Calculated properties

monoclinic POFCl2 (P2_1/c), 4 GPa by evGW0@PBEsol → computed direct gap E_g,dir 9.070 eV
RbMg4P2As (P4/mmm) by r2SCAN+D3(BJ) → computed direct gap E_g,dir 1.827 eV
rhombohedral NaLi2BiBr6 (R-3), biaxially strained by +1.5% in the (0001) plane by r2SCAN+SOC → computed direct gap E_g,dir 2.860 eV
Sr2NH (P-3m1), on the lattice of Ba2NH by DD-r2SCANH → computed direct gap E_g,dir 3.130 eV
trigonal BaTaBiO6 (P312) by MS-PBEl → computed direct gap E_g,dir 1.670 eV
trigonal Hf2TiSiC4 (P3m1) by DD-RSH-CAM → computed direct gap E_g,dir 1.719 eV
orthorhombic Al3GaP2As2 (Amm2), +1.6% [100] uniaxial strain by DFT-HSE06 → computed direct gap E_g,dir 2.048 eV
monoclinic SrZnAs (C2/m), at the lattice parameters of SrZnP by DD-PBE0 → computed direct gap E_g,dir 1.352 eV
K3MgCdBiO6 (C2) by DFT-HSE06 → computed direct gap E_g,dir 3.080 eV
rhombohedral KInO2 (R3m) by DFT-HSE06 → computed direct gap E_g,dir 3.789 eV
orthorhombic calcium indium oxide (Cmcm), ε_biax = +1.5% in the (100) plane, all other strains zero by DFT-HSE06 → computed direct gap E_g,dir 3.179 eV, ΔE vs. the undeformed cell 6.452 meV per atom, average in-plane stress (tensile positive) 5.286 GPa; vs experiment: unstrained CaIn2O4 (orthorhombic, Pnma): band gap = 3.88 eV (powder, diffuse reflectance)
trigonal In4Al2AsSb5 (P3m1), biaxially strained by -2% in the (0001) plane by r2SCAN+D3(BJ) (remark: doubtful: the gap is so narrow that the bands may be crossed or inverted) → computed direct gap E_g,dir 0.059 eV